First-principles data

InRuO4 (P21/c) by HSE06 -> computed least direct gap 1.90 eV
NbIrGe (niobium iridium germanide) (Pnma, #62), point defect Co(i) by r2SCAN -> binding energy of one added Co atom -2.90 eV, volume that one added Co atom takes up 14.2 Å³, change of the cell's net moment with one Co atom added 0.00 μB
UCo2 (Fd-3m) by r2SCAN -> volume 13.6 Å³/atom; vs measured: volume = 14.16 Å³/atom (diffraction)
L10 FePd (P4/mmm), (201) surface by r2SCAN -> work function 4.33 eV